{"formula": "Sm3GaO6", "sg": "Cmc21", "xc": "r²SCAN+rVV10", "atomic volume [A^3/atom]": 14.1, "measured": "volume = 14.28 Å³/atom (diffraction)"}
{"formula": "Nb2Cr2C3", "sg": "C2/m", "xc": "r2SCAN meta-GGA", "ΔEf [eV per atom]": -0.38}
{"formula": "Ru11IrO48", "sg": "C2", "xc": "r²SCAN+rVV10", "K0 [GPa]": 17}
{"formula": "Ca2Ti3O8", "sg": "C2/m", "xc": "r2SCAN meta-GGA", "position of the hole polaron level relative to the valence band edge [eV]": 2.05, "self-trapped hole (STH) binding energy [eV]": 0.712}
{"formula": "MnCu8", "sg": "I4/mmm", "xc": "r2SCAN meta-GGA", "ΔEf [eV per atom]": 0.00}
{"formula": "Er2ZnS4", "sg": "Pnma", "case": "(101) surface", "xc": "band alignment in G0W0 (on r²SCAN's bands)", "remark": "about 1.1 eV less on a face of like energy", "G0W0 driving force for photocatalytic hydrogen evolution at pH 7 [eV]": 1.10, "limiting driving force for water splitting at pH 7 on the most stable surface (G0W0) [eV]": 1.10}
{"formula": "Pd3Pb2As", "sg": "Cmc21", "xc": "r2SCAN meta-GGA", "K0 [GPa]": 98}
{"formula": "Ag2HgGeTe3S", "sg": "Cm", "case": "(221) surface plane", "xc": "r²SCAN+rVV10", "remark": "from the mean of two faces 0.4 eV apart; a learned potential puts a cut that couldn't be used 0.06 J/m² lower", "electron affinity at the semilocal level [eV]": 4.87, "semilocal IP [eV]": 5.25}
{"formula": "LiTmTe2", "sg": "P-3m1", "xc": "HSE06 hybrid DFT", "remark": "4f levels left out", "calculated minimum direct energy gap [eV]": 2.60, "bandgap calculated with spin–orbit coupling (SOC) [eV]": 1.30}
{"formula": "Zr2Al3", "sg": "Fdd2", "case": "(001) surface", "xc": "r²SCAN+rVV10", "surface energy per unit area [J/m²]": 2.24}
{"formula": "cubic zirconium tungstate", "sg": "P213", "case": "Ca_i", "xc": "r²SCAN, against HSE06's band edges", "deepest defect level measured from the nearest band edge [eV]": 1.01}
{"formula": "Ta3Al2N", "sg": "P4132", "case": "(310) surface plane", "xc": "r2SCAN meta-GGA", "surface energy per unit area [J/m²]": 2.46}
{"formula": "Ag2CdSnTe4", "sg": "I-4", "case": "(100) surface plane", "xc": "r²SCAN+rVV10", "remark": "perhaps lowered by a distortion", "surface energy per unit area [J/m²]": 0.47}
{"formula": "CrPd23Sb12Te12", "sg": "R3", "xc": "r2SCAN meta-GGA", "magnetic moment per atom [μB per atom]": 0.08}
{"formula": "lanthanum gallium garnet", "sg": "Ia-3d", "xc": "DD-r²SCANH with spin-orbit coupling", "calculated VBM–CBM gap [eV]": 5.88}
{"formula": "Sr2Rh2Sb", "sg": "C2/c", "xc": "r2SCAN meta-GGA", "atomic volume [A^3/atom]": 24.3}
{"formula": "CsTaN2", "sg": "I-42d", "xc": "r2SCAN meta-GGA", "atomic volume [A^3/atom]": 21.3}
{"formula": "Cu3AsS4", "sg": "I-42m", "xc": "r2SCAN meta-GGA", "K0 [GPa]": 82}
{"formula": "Zr3Zn3N", "sg": "Fd-3m", "case": "elements: metals", "xc": "r2SCAN meta-GGA", "formation energy of the most stable exchange antisite pair [eV]": 3.26}
{"formula": "ordered Ta0.5Nb0.5ON", "sg": "P21", "xc": "r2SCAN meta-GGA", "magnetic moment per atom [μB per atom]": 0.00}
{"formula": "VMo7Br16Cl8", "sg": "Cm", "xc": "r²SCAN+U+rVV10", "remark": "the magnetic order is undecided", "magnetic moment per atom [μB per atom]": 0.16}
{"formula": "TlCaCl3", "sg": "Cmcm", "xc": "HSE06 hybrid DFT", "calculated minimum direct energy gap [eV]": 5.30}
{"formula": "rock-salt nickel monoxide", "case": "(210) surface plane, slab: large", "xc": "the study of adsorption in HSE06 (starting from r²SCAN's structures)", "ΔE_ads(OH) at the HSE06 level [eV]": 0.53}
{"formula": "In5P3Te3", "sg": "Cm", "xc": "r²SCAN+rVV10", "density ρ [g cm⁻³]": 5.30, "E_compound − E_competing phases [meV atom⁻¹]": 22, "cohesive energy [eV per atom]": 3.21}